Simulation summary

| formula | space group | case | functional | remark | result | experiment |
|---|---|---|---|---|---|---|
| Mg2CuGeO4 | Cm | - | SevenNet-0 (machine-learned potential) | - | enthalpy of formation -1.7 eV atom⁻¹ | - |
| SmSI-type hafnium nitride chloride | - | +2.4% biaxial strain parallel to (0001) | r2SCAN+D3(BJ) | - | theoretical minimum direct energy gap 2.688 eV | unstrained HfNCl (R-3m): smallest direct gap 4.0 eV (powder, optical spectroscopy) |
| hexagonal Ga1 In1 S2 | P-6m2 | +1.5% [0001] uniaxial strain | PBE+D3(BJ) | without LO-TO splitting | ω_max(Γ) 333 cm^-1 | - |
| rhombohedral Ag2 Br1 Cl4 Li3 | R3m | - | MACE-MPA-0 (machine-learned potential) | - | G_VRH 5.33 GPa; Hill Young's modulus EH 14.82 GPa; elastic stiffness constant C11 29.15 GPa; elastic stiffness constant C12 16.80 GPa; elastic stiffness constant C13 18.12 GPa; elastic stiffness constant C33 46.67 GPa | - |
| 6H-silicon carbide | - | +4.5% biaxial strain parallel to (0001) | PET-OMAD-S+D3(BJ) (machine-learned potential) | - | volume per atom 11 Å3/atom | unstrained SiC (6-layer polytype, P63mc): volume 10.36 Å³/atom (diffraction) |
| RuO4 | C2/c | - | LDA | - | theoretical bandgap 2.3 eV | - |
| cubic manganese ditelluride | Pa-3 | - | HSE03 | - | largest on-site spin moment 1.241 μ_B | ordered moment 4.28 μB (for Mn, at 4 K) |
| Cr3Si-type Nb3Pt | - | -2% [110] uniaxial strain | PBEsol | - | volume per atom 17 Å3/atom | unstrained Nb3Pt (Pm-3n): volume 16.96 Å³/atom (diffraction) |
| tetragonal Bi1 Ca4 O1 P1 | I4mm | using the Ca4AsBiO cell parameters | HSE06@PBE | - | theoretical bandgap 2.0 eV | - |
| GeSSe | P3m1 | - | PET-OMAD-S+D3(BJ) (machine-learned potential) | without LO-TO splitting | ω_max(Γ) 356 cm^-1 | - |
| K2SrH2Br2 | P4/mmm | - | HSE03 | - | theoretical minimum direct energy gap 3.804 eV | - |
| Cd1 Cl4 Zn1 | - | atomically thin sheet | HSE06 | - | theoretical bandgap 5.5 eV | - |
| hexagonal Hf1 Zr1 | P-6m2 | +2% biaxial strain parallel to (0001) | PBEsol | - | volume per atom 23 Å3/atom | - |
| orthorhombic Hf1 Mo1 N2 | Pnnm | -1% [010] uniaxial strain | PBEsol | - | average DOS within approximately ±0.2 eV of the Fermi level 0.445 states/eV per atom; E_strain 2.255 meV/atom; longitudinal stress in uniaxial tension (+) or compression (−) -6.278 GPa | - |
| 2H delafossite silver aluminate | - | +4.5% (0001) biaxial strain, out-of-plane dimension fixed | PBEsol | - | lowest zone-centre optic mode frequency (negative when imaginary) 57.20 cm^-1; one-third of the trace of the high-frequency dielectric tensor 5.737; direction-averaged n(0) 2.395; linear birefringence (e-ray index minus o-ray index) -0.122 | - |
| L12 Pd3Fe | - | - | WC | - | average DOS within approximately ±0.2 eV of the Fermi level 0.815 states/eV per atom; average vF 3.101 10⁵ m/s; spin polarisation in the vicinity of the Fermi level -45.67 %; largest on-site spin moment 3.322 μ_B | ordered moment 2.73 μB (Cu3Au type, for Fe, 300 K, neutron diffraction and magnetization) |